Calculated properties

When HfTiWC2 (R3m) is calculated with MACE-MPA-0 (machine-learned potential), the C44 is 63.34 GPa, the VRH Poisson's ratio is 0.317, the aggregate compressional wave velocity V_P is 5.556 km s⁻¹, the aggregate shear-wave velocity V_S is 2.877 km s⁻¹ and the Debye temperature derived from elastic moduli is 413.7 K.

When HfNbN (P3m1) is calculated with DFT (PBEsol), the calculated density is 11.11 g/cm3, the average nearest-neighbor distance is 2.198 angstrom, the unit-cell edge length a is 3.143 angstrom, the lattice constant c is 4.986 angstrom and the mean Nb-site bond distance (CN = 3) is 2.191 angstrom.

We ran PET-OMat-S (machine-learned potential) on fluorite-type titanium dihydride (remark: doubtful: the cell is unstable against strain in DFT) and found that its C11 is 107.5 GPa, its C12 is 117.1 GPa and its C44 is 6.04 GPa.

We ran DFT (PBEsol) on TaVN (P4/nmm) and found that its formation energy is -0.99 eV per atom.

When NaCl-type strontium monoselenide ((001) plane strained biaxially by +1.5%) is calculated with DFT-LDA, the calculated direct band gap is 2.615 eV. Experiment gives unstrained SrSe (NaCl structure, Fm-3m) a smallest direct gap of 4.47 eV (2 K, at X).

When Hf2MgB6 (R-3m) is calculated with DFT (PBE), the electronic density of states near the Fermi level (within about 0.4 eV) is 0.228 states/eV per atom and the mixing energy relative to MgB2 and HfB2 in the P6/mmm structure is 56.58 meV atom⁻¹.

We ran r2SCAN meta-GGA on AuCu3-type YIn3 (Pm-3m) (on the lattice of YSn3) and found that its incompressibility is 47 GPa.

We ran PET-OMAD-S (machine-learned potential) on Cd3SnSe4 (P4/mmm) (remark: without LO-TO splitting) and found that its highest-frequency Γ mode without LO–TO splitting is 157 cm⁻¹.

We ran MACE-MPA-0 (machine-learned potential) on zincblende beryllium selenide (-1.2% axial strain in the [110] direction) and found that its E_strain is 1.016 meV atom⁻¹ and its uniaxial stress σ (positive in tension) is -1.534 GPa.

We ran DFT (PBE) on wurtzite zinc(II) sulfide ((0001) plane strained biaxially by -0.75%) and found that its E_strain is 1.025 meV atom⁻¹ and its average in-plane stress (tensile positive) is -1.095 GPa.

When ruthenium diselenide (P42/mnm) is calculated with DFT (PBE), the formation energy is -0.14 eV per atom. As measured, RuSe2 (Pa-3) has a formation enthalpy of -38.6 kcal/mol, or -0.558 eV/atom (298 K).

When TiWN (P3m1) is calculated with DFT (PBEsol), the lowest optical phonon frequency at Γ (imaginary shown as negative) is 179.8 cm⁻¹.

When NaCl-type barium monotelluride ((001) plane strained biaxially by +2%) is calculated with MACE-MPA-0 (machine-learned potential), the E_strain is 8.267 meV atom⁻¹ and the average in-plane stress (tensile positive) is 1.418 GPa.

We ran DFT (PBE) on Na4HCl3 (Pm-3m) and found that its G_VRH is 14.46 GPa, its aggregate Young's modulus Y (VRH) is 35.89 GPa, its Γ-point frequency of the computational cell's topmost phonon branch is 426.7 cm⁻¹, its VRH Poisson's ratio is 0.241, its aggregate compressional wave velocity V_P is 4.733 km s⁻¹ and its aggregate shear-wave velocity V_S is 2.765 km s⁻¹.

When In2PAs (P-4m2) is calculated with PET-OMAD-S (machine-learned potential), the V/N is 26.8 Å³ per atom.

We ran GFN1-xTB (tight binding) on BN (Fmm2) (at 1 GPa) and found that its V/N is 8.7 Å³ per atom. In experiments on BN (F-43m) at ambient pressure, the volume is 5.91 Å³/atom (diffraction).